DFT results

Cd2SeTe [R3m, No. 160] by DFT (PBE) → calculated minimum direct band gap 0.169 eV
B27 titanium monosilicide by DFT (PBEsol) → cell parameter a 6.452 Å, b lattice parameter 3.623 Å, c 4.964 Å, ρ 4.348 g/cm3, average nearest-neighbor distance ⟨dNN⟩ 2.468 Å, shortest Ti–neighbor distance in the first coordination shell 2.545 Å; vs expt.: a = 6.55, b = 3.64, c = 4.99 Å (published cell of synthetic TiSi, on the paper's own axes), density 4.34 g/cm³ (orthorhombic, printed as specific gravity)
PtAgCu2 intermetallic [P2/m, No. 10], +1% biaxial strain in the (001) plane by DFT (PBEsol) → cell volume per atom 14 A^3/atom
W2S3Se [P-6m2, No. 187] by GFN1-xTB (tight binding) (remark: doubtful: it relaxed to a cell whose proportions differ from the given one's by over 8%) → cell volume per atom 17 A^3/atom
W2CO [P-6m2], on the lattice of Nb2CO by DFT (PBE) → average nearest-neighbor distance ⟨dNN⟩ 2.220 Å, average W-site bond length (6 nearest neighbors) 2.270 Å
SrFI [P4/nmm, No. 129] by LDA (VWN) → conduction-band effective mass 0.29 m_e
cubic CsMnF3 [Pm-3m] by DFT (PBE) (remark: not the ground state) → cell volume per atom 17 A^3/atom
Ta2AsP [P-6m2, No. 187], +3% uniaxial strain along [11-20] by SevenNet-0 (machine-learned potential) → cell volume per atom 17 A^3/atom
NbWCSi [R3m, No. 160], +1.2% biaxial strain in the (0001) plane by MACE-MPA-0 (machine-learned potential) → cell volume per atom 14 A^3/atom
platinum nickel silicide PtNiSi [F-43m, No. 216] by PET-OMat-S (machine-learned potential) → frequency of the lowest Γ-point optical mode (negative values denote imaginary frequencies) 176.8 cm-1
indium gallium aluminum nitride InGaAlN3 [P3m1, No. 156] by DFT (PBEsol) (remark: doubtful) → static dielectric constant κ 11
IrRh intermetallic [Pmmm, No. 47], -1.5% uniaxial strain along [001], other dimensions held by PET-MAD-S 1.6 (machine-learned potential) → strain energy per atom 5.384 meV atom⁻¹, uniaxial normal stress (compression negative) -8.383 GPa
beta-quartz silica, -0.5% uniaxial strain along [0001] by DFT (PBE) (remark: doubtful) → mh* (harmonic average over directions) 2.936 m_e
niobium nickel phosphide Nb4Ni3P8 [P-4m2, No. 115] by SevenNet-l3i5 (machine-learned potential) (remark: without LO-TO splitting) → ω_max(Γ) 432 cm-1
scandium barium niobium oxide ScBa2NbO6 [P4/mmm, No. 123] by MACE-MPA-0 (machine-learned potential) → frequency of the lowest Γ-point optical mode (negative values denote imaginary frequencies) -181.7 cm-1
gallium aluminum oxide Ga3AlO6 [Cm, No. 8], at 2 GPa by SevenNet-0+D3(BJ) (machine-learned potential) → cell volume per atom 10 A^3/atom